Calculated properties

## tetragonal YNbO4 [I4_1/a, #88], +2.4% biaxial strain in the (001) plane
GGA-PBEsol results
remark: without LO-TO splitting
highest-frequency Γ mode without LO–TO splitting: 769 cm-1
expt.: unstrained YNbO4 (M fergusonite (monoclinic), C2/c): highest zone-centre phonon = 815 cm⁻¹ (powder, Raman-active modes only, Raman spectroscopy)

## NbNi3 [Pmmn], -1.6% biaxial strain in the (010) plane
r2SCAN+SOC results
atomic volume: 12 Å³ per atom
expt.: unstrained NbNi3 (Pmmn): volume = 12.44 Å³/atom (diffraction)

## tungsten ruthenium germanide WRu3Ge4 [R3, #146]
HSE results
atomic volume: 14 Å³ per atom

## calcium gold arsenide Ca2AuAs [Fm-3m, #225]
r²SCAN results
D_calc: 6.204 g/cc
average nearest-neighbor distance ⟨dNN⟩: 3.128 angstrom
a-axis length: 7.223 angstrom
average nearest-neighbor distance at the 8-coordinate As site: 3.128 angstrom

## AgIn2PS2 [I-4m2, #119]
GW (G0W0@r2SCAN) results
calculated Eg: 1.0 eV

## Ta2Pb intermetallic [I4/mmm, #139]
r2SCAN+SOC results
density of states N(E) averaged over approximately EF ± 0.2 eV: 0.371 states/eV per atom
average Fermi velocity: 4.831 10⁵ m/s

## ZrNi5 intermetallic [Cmmm, #65]
GGA-PBEsol results
density of states N(E) averaged over approximately EF ± 0.2 eV: 1.008 states/eV per atom

## Mg4AuCu intermetallic [I422, #97]
GGA-PBEsol results
density of states N(E) averaged over approximately EF ± 0.2 eV: 0.361 states/eV per atom
Drude plasma energy ħω_p averaged over directions: 6.932 eV
unscreened plasma energy in the basal plane: 7.108 eV
intraband plasma frequency ωp (E ∥ c): 6.565 eV
(ρλ)_avg over directions: 10.56 10⁻¹⁶ Ω m²
in-plane ρλ product: 10.18 10⁻¹⁶ Ω m²

## Au4CuSn3 intermetallic [Pmm2, #25]
PET-MAD-S 1.6 (machine-learned potential) results
VRH shear modulus G: 13.68 GPa
Young's modulus (Voigt–Reuss–Hill average): 38.95 GPa
Voigt-Reuss-Hill Poisson ratio ν_VRH: 0.423
speed of sound (longitudinal, polycrystalline): 2.970 km s⁻¹
polycrystalline shear wave velocity: 1.083 km s⁻¹
θD^el: 131.7 K

## tin silicide SnSi2 [P3m1, #156]
r2SCAN0 results
calculated Eg: 1.5 eV

## NbMo2 intermetallic [Cmcm, #63], at 2 GPa
HISS+SOC results
density of states N(E) averaged over approximately EF ± 0.2 eV: 0.355 states/eV per atom

## indium gallium arsenide In2Ga5As7 [R3m, #160]
DFT-LDA results
remark: doubtful: it includes the strain energy of another functional's geometry
formation enthalpy: -0.3 eV per atom

## Cu2NiSiO4 [P2/m, #10]
LAK results
largest atomic spin magnetic moment: 1.648 Bohr magnetons

## titanium tin selenide TiSn3Se8 [P2/m, #10], +3.6% uniaxial strain along [100]
r2SCAN+D3(BJ) results
maximum distance from Se to its first-shell neighbors: 2.787 angstrom
average strain perpendicular to the loading direction: -1.196 %

## hexagonal Mn3Ge [P6_3/mmc, #194], +1.2% biaxial strain in the (11-20) plane
r2SCAN+rVV10 results
density of states N(E) averaged over approximately EF ± 0.2 eV: 0.750 states/eV per atom
spin polarization near the Fermi level: -33.52 %
largest atomic spin magnetic moment: 3.639 Bohr magnetons
expt.: unstrained Mn3Ge (hexagonal, P63/mmc): ordered moment = 2 μB (for Mn, neutron diffraction)

## MoRu3 intermetallic [I4/mmm, #139]
HSE results
calculated Eg: 0.0 eV

## Cd3Zn2Se3STe [Cm, #8], +2% uniaxial strain along [010]
r²SCAN results
calculated lowest direct band-gap energy E_dir: 1.001 eV

## hcp Au [P63/mmc], started as hcp
DFT-LDA results
remark: doubtful: it includes the strain energy of another functional's geometry
energy relative to fcc: 3.51 meV atom⁻¹

## niobium germanide Nb7Ge [Pm-3, #200]
GGA-PBEsol results
density of states N(E) averaged over approximately EF ± 0.2 eV: 0.877 states/eV per atom
VRH shear modulus G: 71.23 GPa
Young's modulus (Voigt–Reuss–Hill average): 189.3 GPa
second-order elastic constant C11: 283.3 GPa
second-order elastic constant C12: 134.6 GPa
second-order elastic constant C44: 69.22 GPa

## Zn2ScPd3 intermetallic [P4/mmm, #123]
WC results
calculated Eg: 0.0 eV

## Cs4Br3I [Cmmm, #65]
HSE results
formation enthalpy: -1.9 eV per atom

## Y2PtCu intermetallic [Amm2, #38]
PET-OMat-S (machine-learned potential) results
B0: 83 GPa

## cadmium oxide CdO [Pm-3n, #223]
DFT-LDA results
B0: 94 GPa
expt.: CdO (Fm-3m): bulk modulus = 147 GPa (powder, high-pressure X-ray diffraction)

## magnesium vanadium sulfide MgV2S6 [C2/m, #12], +1.5% biaxial strain in the (001) plane
GGA-PBEsol results
atomic volume: 23 Å³ per atom